Ho2In (P63/mmc): calculated and measured properties

Volume: calculated: r2SCAN 27.41 Å³/atom | measured: 26.87 Å³/atom (diffraction)